Simulation summary

When BiInO3 (bismuth indate) in R3c is calculated with DFT-r2SCAN, the static permittivity is 31.3. Experiment gives BiInO3 (Pnma) a static permittivity of 45 (film, impedance analyser). When Al2CuW in I4/mmm is calculated with DFT-r2SCAN, the calculated band gap is 0.00 eV. When BiScO2I2 in P4mm is calculated with r2SCAN+D3(BJ) (remark: doubtful), the hole mass (harmonic mean over directions) is 0.588 m_e. We ran DFT-r2SCAN on AgCuB2S4 in I-4 and found that its volume is 15.1 Å³/atom.